formula & space group & system & experimental value & functional & remark & maximum zone-center phonon frequency (no LO-TO splitting) [cm-1] \\
\hline
1T-TaSe2 & P-3m1 & +2% biaxial strain in the (0001) plane, other dimensions held & - & optB88-vdW & without LO-TO splitting & 239 \\
cubic InB$_3$P$_4$ & P$\bar{4}$3m & - & - & DFT-PBE & without LO-TO splitting & 636 \\
Zn2SSe & P3m1 & +2.4% biaxial strain in the (0001) plane, other dimensions held & - & DFT-PBEsol & without LO-TO splitting & 317 \\
cubic Mg-Li compound MgLi$_2$ & Fd$\bar{3}$m & - & - & rVV10 & without LO-TO splitting & 499 \\
rhombohedral Cd$_2$AsCl & R3m & +2.4% biaxial strain parallel to (0001) & - & PET-OMAD-S (machine-learned potential) & without LO-TO splitting & 211 \\
Ru & - & - & - & DFT-PBEsol & without LO-TO splitting & 267 \\
cubic CaZrO$_3$ & - & under an applied pressure of 4.5 GPa & - & PET-OMat-S (machine-learned potential) & without LO-TO splitting & 620 \\
monoclinic Pd$_2$Pt$_2$GeSi$_3$ & Pm & - & - & PET-OMat-S (machine-learned potential) & without LO-TO splitting & 373 \\
C15 CaPt$_2$ & Fd$\bar{3}$m & - & - & DFT-r2SCAN & without LO-TO splitting & 222 \\
tetragonal PF$_5$ & I4/m & - & - & r²SCAN+D3(BJ) & without LO-TO splitting & 962 \\
monoclinic ordered AlP$_{0.4}$As$_{0.6}$ & Cm & - & - & GFN1-xTB (tight binding) & without LO-TO splitting & 407 \\
CoAg2Cu & Pmm2 & - & - & EAM (force field) & without LO-TO splitting & 213 \\
Mg2AsCl & R3m & - & - & vdW-DF & without LO-TO splitting & 328 \\
MgCuAsBr & P4/mmm & - & - & PET-OMat-S (machine-learned potential) & without LO-TO splitting & 254 \\
PtNi3AuZn3 & P-4m2 & - & - & PET-OMat-S (machine-learned potential) & without LO-TO splitting & 219 \\
rhombohedral ordered Cd$_{0.5}$Zn$_{0.5}$O & R3m & under an applied pressure of 8 GPa & - & PET-OMat-S (machine-learned potential) & without LO-TO splitting & 570 \\
ScGe & Fm-3m & - & - & PET-MAD-S 1.6 (machine-learned potential) & without LO-TO splitting & 259 \\
Si & - & - & highest zone-centre phonon 15.56 THz, or 519 cm⁻¹ (diamond, Raman spectroscopy) & AM05 & without LO-TO splitting & 505 \\
tetragonal Ca$_2$MnVO$_6$ (calcium manganese vanadium oxide) & P4/mmm & - & - & PET-OMat-S (machine-learned potential) & without LO-TO splitting & 626 \\
trigonal In$_3$GaTe$_2$Se$_2$ & P3m1 & - & - & PET-OMAD-S+D3(BJ) (machine-learned potential) & without LO-TO splitting & 252 \\
tetragonal Ca$_2$ZrTiO$_6$ (calcium zirconium titanium oxide) & P4/mmm & - & - & SevenNet-0 (machine-learned potential) & without LO-TO splitting & 801 \\
Al2Re & P-3m1 & - & - & RPBE & without LO-TO splitting & 382 \\
hexagonal TiSiO$_4$ & P$\bar{6}$m2 & - & - & DFT (LDA) & without LO-TO splitting & 1205 \\
t-Te & - & uniaxial strain ε = +1% along [11$\bar{2}$0] & unstrained Te (P3221): highest zone-centre phonon 142 cm⁻¹ (Raman) & PBE+D3(BJ) & without LO-TO splitting & 127 \\